First-principles data

At the hybrid DFT (HSE06) level, hexagonal Cu1 La1 [No. 194] (constrained to the LaIr lattice) (remark: doubtful) shows a mean Fermi velocity of 3.567 10⁵ m/s.

At the MS-B86bl level, hexagonal Cs1 Se4 Tl1 Y2 [No. 187] (ε_[0001] = -1%, uniaxial) shows a volume of 31.5 Å³ per atom.

At the DFT (r2SCAN) level, tetragonal Mg1 S1 Te4 Zn4 [No. 82] (remark: without LO-TO splitting) shows a highest zone-center phonon of 278 cm⁻¹.

According to DFT (r2SCAN), pyrite-type GeN2 [No. 205] (P = 5 GPa) has a volume of 8.4 Å³ per atom.

At the HISS level, trigonal C1 Ge6 Si1 [No. 156] (+1.5% (0001) biaxial strain, out-of-plane dimension fixed) shows a density of states within about 0.2 eV of the Fermi level of 0.047 states/eV per atom, an energy relative to the unstrained cell of 6.207 meV/atom and a mean in-plane stress, positive in tension of 3.298 GPa.

At the CHGNet 0.3.0 (machine-learned potential) level, monoclinic Co7 Ni1 Ti4 [No. 10] (P = 20 GPa) shows a volume of 11.2 Å³ per atom.

According to DFT (r2SCAN), monoclinic Cd2 Mg1 O1 S3 Zn1 [No. 6] has an electron effective mass of 0.20 electron masses.

According to TASK, monoclinic N2 S2 Se1 Y4 [No. 12] has a theoretical smallest direct gap of 2.393 eV.

According to PET-OMAD-S (machine-learned potential), Mg2Si [Fm-3m] (-1.5% biaxial strain in the (110) plane) has an energy relative to the unstrained cell of 3.601 meV/atom and a mean in-plane stress, positive in tension of -1.884 GPa.

When SrSn2As2 (R-3m) is measured, a = 4.201, c = 26.715 Å (295 K, powder X-ray diffraction). According to DFT-PBEsol, SrSn2As2 [R-3m] has a lattice constant a of 4.217 Å, a lattice constant c of 26.47 Å, a density of 5.802 g/cm³ and a mean distance to the nearest neighbour of 2.853 Å.

According to hybrid DFT (HSE06), trigonal Cs1 O8 W2 Y1 [No. 164] has a formation energy of -2.60 eV per atom.

In the lab, unstrained In2Si2O7 (C2/m) shows a highest zone-centre phonon of 1175 cm⁻¹ (infrared spectroscopy). At the DFT (r2SCAN) level, thortveitite-type In2Si2O7 (under uniaxial strain of +2% in the [001] direction, other dimensions fixed) (remark: without LO-TO splitting) shows a highest zone-center phonon of 1134 cm⁻¹.

At the DFT (r2SCAN) level, cubic Hf3 In1 N4 [No. 221] shows a volume of 11.9 Å³ per atom.

At the DFT-PBEsol level, orthorhombic Ga1 In3 P4 [No. 38] (remark: doubtful) shows a mean electronic relative permittivity of 10.45 and a long-wavelength refractive index (mean over directions) of 3.232.

According to DFT (LDA), cubic Cu1 Pd1 Sc1 Sn1 [No. 216] (remark: without LO-TO splitting) has a highest zone-center phonon of 228 cm⁻¹.

At the hybrid DFT (HSE06) level, rhombohedral Na1 O6 Pb2 Sc1 [No. 146] (+0.5% isotropic strain within the (10-10) plane) shows a theoretical smallest direct gap of 1.995 eV.

According to DFT-PBEsol, rhombohedral Cl1 O3 Tl1 [No. 160] has a theoretical band gap of 4.41 eV.

At the HSE06+D3(BJ) level, triclinic F2 H3 [No. 1] (P = 4.5 GPa) shows a lowest optical phonon at the zone centre (negative if imaginary) of 55.57 cm⁻¹.

As measured, Ni3 Si1 (Pm-3m) has a density of 7.87 g/cm³. At the DFT (r2SCAN) level, tetragonal Ni3 Si1 [No. 139] shows a density of 8.117 g/cm³, a mean distance to the nearest neighbour of 2.429 Å, a lattice constant a of 3.548 Å, a lattice constant c of 6.637 Å and a mean distance from the Si site to its 12 nearest neighbours of 2.455 Å.

At the PET-OMat-S (machine-learned potential) level, tetragonal Cu1 Hf1 Rh1 Si2 [No. 119] shows a volume of 14.7 Å³ per atom.

At the SevenNet-l3i5 (machine-learned potential) level, MgBi2O6 [C2/m] shows a volume of 14.5 Å³ per atom.

At the hybrid DFT (HSE06) level, monoclinic Mg3 O2 Se1 [No. 9] shows a volume of 15.4 Å³ per atom.

According to DFT (r2SCAN), tetragonal Mg1 Te2 Zn1 [No. 122] (-0.5% isotropic strain within the (110) plane) has a theoretical band gap of 2.43 eV.

At the DFT-PBEsol level, trigonal As1 Ga1 Sr1 [No. 156] shows a shear modulus (Hill average) of 23.92 GPa, a Young's modulus (Hill average) of 61.06 GPa, an elastic constant C11 of 84.09 GPa, an elastic constant C12 of 28.99 GPa and an elastic constant C13 of 33.76 GPa.

According to r²SCAN+D3(BJ), MgSe [P42/mnm] (+1.6% biaxial strain in the (100) plane, other dimensions held) (remark: without LO-TO splitting) has a highest zone-center phonon of 309 cm⁻¹.

According to HSE12s, Y2MgAl [P4/mmm] (remark: without LO-TO splitting) has a highest zone-center phonon of 237 cm⁻¹.

At the DFT-PBEsol level, KNbO3 [P4mm] (-3% uniaxial strain along [001]) shows an energy relative to the unstrained cell of 6.133 meV/atom and a uniaxial stress, positive in tension of -5.838 GPa.

At the DFT (LDA) level, NiPTe [P3m1] shows a volume of 16.9 Å³ per atom.

At the B1WC level, tetragonal Cd4 S3 Te1 [No. 115] shows a theoretical band gap of 1.40 eV.

At the WC level, tetragonal Au8 Cr1 Zr1 [No. 83] (constrained to the ZrTiAu8 lattice) shows a magnetic moment of 0.35 μB per atom.

According to DFT-PBEsol, tetragonal Au1 Mg4 [No. 139] has a lowest optical phonon at the zone centre (negative if imaginary) of 85.92 cm⁻¹.

At the DFT-PBEsol level, orthorhombic C4 Ta1 Ti1 V2 [No. 25] (remark: without LO-TO splitting) shows a highest zone-center phonon of 713 cm⁻¹.